First-principles data

crystal, space group, system, functional, remark, result, observed
PtSeTe, "P3m1, no. 156", "two-dimensional structure, 2-layer slab", PBE+D3(BJ), doubtful, work function φ 5.07 eV, -
Ti3CN2, "I4/mmm, no. 139", "(001)-oriented surface, 6.4 Å thin film", RPBE, -, DOS within ~0.2 eV of EF 0.332 states/eV per atom, -
SnSi3, R3m, "Ga substituting for Sn, 1 in 7", r2SCAN, -, energy of substitution -0.18 eV, -
PtAg3, "Pm-3m, no. 221", "(111)-oriented surface, 4.6 Å thin film", PBE, -, computed bandgap energy 0.00 eV, -
Sc2BiO4Cl, P4/mmm, "neutral Cl vacancy, 32-atom cell, from the pure elements", MACE-MPA-0+D3(BJ) (machine-learned potential), -, ΔEf 4.12 eV, -
GeSi2N4, "Imma, no. 74", -, PBEsol, -, V/N 8.8 Å^3/atom, -
hcp Pb, P63/mmc, "(10-10) surface, 14.9 Å film", r2SCAN, -, work function φ 3.77 eV, Pb (Fm-3m): work function 4.06 eV (photoelectric)
2H-tantalum disulfide, "P63/mmc, no. 194", "neutral H at an interstitial site, 24-site supercell, μ_Ta at the Ta-rich limit", rev-vdW-DF2, -, ΔEf -0.49 eV, -
Ni2TlS2, -, "(101) film, about 7 Å thick", PBEsol, -, work function φ 4.84 eV, -
wurtzite GaN, P63mc, "Sb substituting for Ga, under +0.75% of biaxial strain in the (0001) plane, 1 in 18", PBE, -, lattice parameter a 3.243 angstrom; cell parameter along the c axis 5.330 angstrom; mean dopant-site bond length (CN = 4) 2.239 angstrom; relative change in volume per atom 2.006 %, -
BAlAsSb, "P3m1, no. 156", -, PBEsol, -, lattice parameter a 3.760 angstrom; cell parameter along the c axis 6.665 angstrom; density 4.770 g/cc; ⟨dNN⟩ 2.309 angstrom; minimum interatomic distance 2.254 angstrom, -
Ag2Ga2Se3S, "C2, no. 5", -, PBEsol, -, density 5.561 g/cc; ⟨dNN⟩ 2.389 angstrom; lattice parameter a 12.32 angstrom; cell parameter along the b axis 5.906 angstrom; cell parameter along the c axis 5.792 angstrom; β (conventional cell) 117.9 degrees, -
CoAuGe2, Pmn21, "(100) surface, 3.6 Å film", PBE, -, surface energy 0.81 J/m2, -
HfZrS2TeSe, -, two-dimensional structure, SevenNet-0 (machine-learned potential), -, E_f -1.32 eV per atom, -
InGaAlP3, "P3m1, no. 156", -, PET-OMat-S (machine-learned potential), -, E_f -0.40 eV per atom, -
In2Ga4SeS5, "Cm, no. 8", -, r2SCAN+D3(BJ), -, lattice parameter a 19.16 angstrom; cell parameter along the b axis 3.698 angstrom; cell parameter along the c axis 9.115 angstrom; density 4.361 g/cc; ⟨dNN⟩ 2.389 angstrom; β (conventional cell) 118.2 degrees, -
Hf4ZrSe10, "C2/m, no. 12", "two-dimensional structure, number of layers: 1", PBE+D3(BJ), doubtful, electron effective mass m* 0.34 m0, -
indium nitride, -, "(11-20)-cut slab, ~7 Å thick", PBE, -, EA 4.81 eV, -
3R-calcium disilicide, "R-3m, no. 166", "(11-20)-oriented surface, 5.7 Å thin film", vdW-DF, -, computed bandgap energy 0.00 eV, "bulk CaSi2 (3-layer polytype, R-3m): band gap 0 eV (metallic, no gap)"
KIn4, "I4/mmm, no. 139", -, PBE, -, lattice parameter a 4.942 angstrom; cell parameter along the c axis 12.95 angstrom; density 5.234 g/cc; ⟨dNN⟩ 3.140 angstrom; minimum interatomic distance 2.911 angstrom, -
LaCo2Ge2, "I4/mmm, no. 139", "(100)-oriented surface, 8.0 Å thin film", PBEsol, -, work function φ 4.11 eV, -
ferroelectric lithium tantalate, "R3c, no. 161", "substitutional Pd impurity at the Li site, 1 in every 8 substituted", PBEsol, -, cell spin magnetic moment 1 μB; maximum site-projected spin moment 0.652 μB, -
TiNbO4, Cmmm, "(100) surface, 6.7 Å film", PET-OMat-S (machine-learned potential), -, surface energy 0.46 J/m2, -
tetragonal bismuth oxychloride, -, "two-dimensional structure, number of layers: 1", r2SCAN+D4, -, EA 4.57 eV, -
YSc2N3, "C2/m, no. 12", "substitutional Ba impurity at the Y site, 1 in every 5 substituted", PBEsol, doubtful, energy of substitution 6.44 eV, -
Al12As9Sb2P, "Pm, no. 6", -, PBE, -, average distance from Sb to its 4 nearest neighbors 2.634 angstrom; average distance from P to its 4 nearest neighbors 2.424 angstrom, -
PbSi2N4, Pm, -, PBEsol, -, computed bandgap energy 0.78 eV, -
TiNbGa2, "Pmmm, no. 47", "(110)-oriented surface, 4.5 Å thin film", MACE-MPA-0 (machine-learned potential), -, surface energy 1.48 J/m2, -
Pb2SnSe3, "P-3m1, no. 164", "neutral Pb interstitial, simulation box of 24 atoms", LDA, -, computed HOMO-LUMO energy gap ΔEHL 0.000 eV, -
TiWTe8, "P422, no. 89", "(110)-oriented surface, 9.1 Å thin film", SCAN, -, computed bandgap energy 0.00 eV, -
AlIn2GaO6, "R3, no. 146", -, MACE-MPA-0 (machine-learned potential), -, θD^el 533.4 K, -
Pb5Se4Te, "C2/m, no. 12", "(100)-oriented surface, 12.6 Å thin film", PBE, -, EA 3.87 eV, -